1. diamond (C): PBE (remark: without LO-TO splitting) top zone-centre optical mode 1290 cm⁻¹; vs experiment: highest zone-centre phonon 1332 cm⁻¹ (diamond, single crystal, T2g, Raman)
2. wurtzite ZnS in P63mc, hexagonal, uniaxial [0001] strain of +1%, laterally clamped: Stillinger-Weber (force field) (remark: without LO-TO splitting) top zone-centre optical mode 470 cm⁻¹; vs experiment: unstrained ZnS (F-43m): highest zone-centre phonon 276.9 cm⁻¹ (inelastic neutron scattering at room temperature)